First-principles data

Calculations on monoclinic Re$_{2}$S$_{3}$Se in No. 6 with PBE yield a density of states within about 0.4 eV of the Fermi level of 0.297 states/eV per atom.
With r2SCAN, we obtain for orthorhombic Hf$_{3}$WO$_{8}$ in No. 47 (+1% equibiaxial strain in (001)) (remark: doubtful: the average over energy may be far from the value at the Fermi level itself, and can even change the other way) a density of states within about 0.4 eV of the Fermi level of 0.402 states/eV per atom.
Calculations on BaCuF4 in Cmc21 (+2% uniaxial strain along [100], other dimensions held) with r2SCAN yield a density of states within about 0.4 eV of the Fermi level of 0.319 states/eV per atom.
With r2SCAN, we obtain for Ir2CoNi5Si8 in Pm a density of states within about 0.4 eV of the Fermi level of 0.289 states/eV per atom.
With r2SCAN+rVV10, we obtain for orthorhombic Ta$_{3}$Ru$_{2}$Rh$_{2}$Co$_{5}$ in No. 25 (ε$_{biax}$ = +3% in the (001) plane, all other strains zero) a density of states within about 0.4 eV of the Fermi level of 0.947 states/eV per atom.
Calculations on tetragonal HfVN$_{2}$ in No. 123 (magnetic ordering: ferromagnetic) with LDA yield a density of states within about 0.4 eV of the Fermi level of 0.753 states/eV per atom and a largest spin moment on one atom of 0.004 μB.
With PBEsol, we obtain for L10 PtFe in No. 123 (at 6 GPa) a density of states within about 0.4 eV of the Fermi level of 1.139 states/eV per atom and a largest spin moment on one atom of 2.852 μB. Experiment gives PtFe (P4/mmm) an ordered moment of 2.8 μB (for Fe, by neutron diffraction, on a bulk sample).
With PBE, we obtain for orthorhombic Ta$_{3}$Si$_{5}$Ge$_{8}$ in No. 25 a density of states within about 0.4 eV of the Fermi level of 0.566 states/eV per atom.
Calculations on tetragonal CrN in No. 139 (ε$_{biax}$ = +2.4% in the (001) plane, all other strains zero) with r2SCAN (remark: doubtful) yield a density of states within about 0.4 eV of the Fermi level of 0.128 states/eV per atom.
With LDA, we obtain for W3TaSi8 in P2/m a density of states within about 0.4 eV of the Fermi level of 0.227 states/eV per atom.
With PBE, we obtain for trigonal WMoN$_{2}$ in No. 156 (+2.4% equibiaxial strain in (0001)) a density of states within about 0.4 eV of the Fermi level of 0.741 states/eV per atom, an energy relative to the unstrained cell of 13.76 meV/atom and a mean in-plane stress, positive in tension of 6.882 GPa.
Calculations on monoclinic HfNbV$_{2}$O$_{8}$ in No. 3 (NSP calculation) with optB86b-vdW (remark: doubtful) yield a density of states within about 0.4 eV of the Fermi level of 0.783 states/eV per atom.
Calculations on monoclinic PtNi$_{7}$Ge$_{2}$Si$_{6}$ in No. 6 (+2.4% equibiaxial strain in (010)) with r2SCAN yield a density of states within about 0.4 eV of the Fermi level of 0.294 states/eV per atom.
With PBE+D3(BJ), we obtain for orthorhombic NaSbSTe in No. 25 a density of states within about 0.4 eV of the Fermi level of 0.243 states/eV per atom.
With LDA, we obtain for TiMo3S4Se4 in Pmm2 (+3% biaxial strain in the (010) plane, other dimensions held) (remark: doubtful: the average over energy may be far from the value at the Fermi level itself, and can even change the other way) a density of states within about 0.4 eV of the Fermi level of 0.343 states/eV per atom.
With r2SCAN, we obtain for monoclinic Sb$_{2}$I$_{2}$F$_{11}$ in No. 5 a density of states within about 0.4 eV of the Fermi level of 0.145 states/eV per atom.
Calculations on Li3Co2NiO6 in C2/m (+1.6% biaxial strain in the (001) plane, other dimensions held) with LDA yield a density of states within about 0.4 eV of the Fermi level of 0.482 states/eV per atom, a spin polarisation near the Fermi level of 32.39 % and a largest spin moment on one atom of 0.834 μB.
Calculations on Ni2GeO4F2 in Pnma with vdW-DF-C09 yield a density of states within about 0.4 eV of the Fermi level of 0.335 states/eV per atom, a spin polarisation near the Fermi level of 42.77 % and a largest spin moment on one atom of 0.743 μB.
With LAK, we obtain for monoclinic TiHfCN in No. 6 (uniaxial strain ε = -0.8% along [001]) a density of states within about 0.4 eV of the Fermi level of 0.281 states/eV per atom.
Calculations on NbSn3S2Se6 in P3m1 with PBE+D3(BJ) yield a density of states within about 0.4 eV of the Fermi level of 0.250 states/eV per atom.
Calculations on monoclinic ZrTa$_{2}$W$_{3}$C$_{6}$ in No. 8 with PBE yield a density of states within about 0.4 eV of the Fermi level of 0.374 states/eV per atom.
With rSCAN, we obtain for monoclinic NbWTi2O8 in Pm, no. 6 a density of states within about 0.4 eV of the Fermi level of 0.409 states/eV per atom.
Calculations on monoclinic RuVO$_{4}$ in No. 14 with PBE yield a density of states within about 0.4 eV of the Fermi level of 0.806 states/eV per atom.
Calculations on antiperovskite Mn$_{3}$ZnC (magnetic ordering: ferromagnetic) with PW91 yield a density of states within about 0.4 eV of the Fermi level of 0.774 states/eV per atom, a spin polarisation near the Fermi level of -34.51 % and a largest spin moment on one atom of 2.319 μB. Experimentally, Mn3ZnC (Pm-3m) has an ordered moment of 1.3 μB (powder, for Mn, 295 K, neutron diffraction).
With LDA, we obtain for monoclinic Ti$_{4}$W$_{3}$IrSi$_{8}$ in No. 6 (at 12 GPa) a density of states within about 0.4 eV of the Fermi level of 0.585 states/eV per atom.
Calculations on monoclinic Co$_{3}$NiSi$_{8}$ in No. 12 with r2SCAN yield a density of states within about 0.4 eV of the Fermi level of 0.249 states/eV per atom.
With PBEsol, we obtain for orthorhombic Ti$_{3}$MoAl$_{8}$ in No. 38 (uniaxial strain ε = +1.5% along [100]) a density of states within about 0.4 eV of the Fermi level of 0.569 states/eV per atom, an energy relative to the unstrained cell of 1.571 meV/atom and a uniaxial stress, positive in tension of 2.351 GPa.
With LDA, we obtain for WZr2SnSe8 in Pm (at 4 GPa) a density of states within about 0.4 eV of the Fermi level of 0.344 states/eV per atom.
With PBE+D3(BJ), we obtain for PVSe2Te2 in P2/m a density of states within about 0.4 eV of the Fermi level of 0.418 states/eV per atom and a largest spin moment on one atom of 1.102 μB.
With r2SCAN, we obtain for trigonal Ta$_{3}$Si$_{3}$C$_{4}$Ge$_{2}$ in No. 156 (at 20 GPa) a density of states within about 0.4 eV of the Fermi level of 0.338 states/eV per atom.
Calculations on trigonal HfZr$_{3}$N$_{4}$ in No. 164 (at 4 GPa) with revPBE yield a density of states within about 0.4 eV of the Fermi level of 0.256 states/eV per atom.
With r2SCAN, we obtain for hexagonal Ta$_{9}$Co$_{2}$S$_{6}$ in No. 189 (+1.5% equibiaxial strain in (0001)) a density of states within about 0.4 eV of the Fermi level of 0.462 states/eV per atom.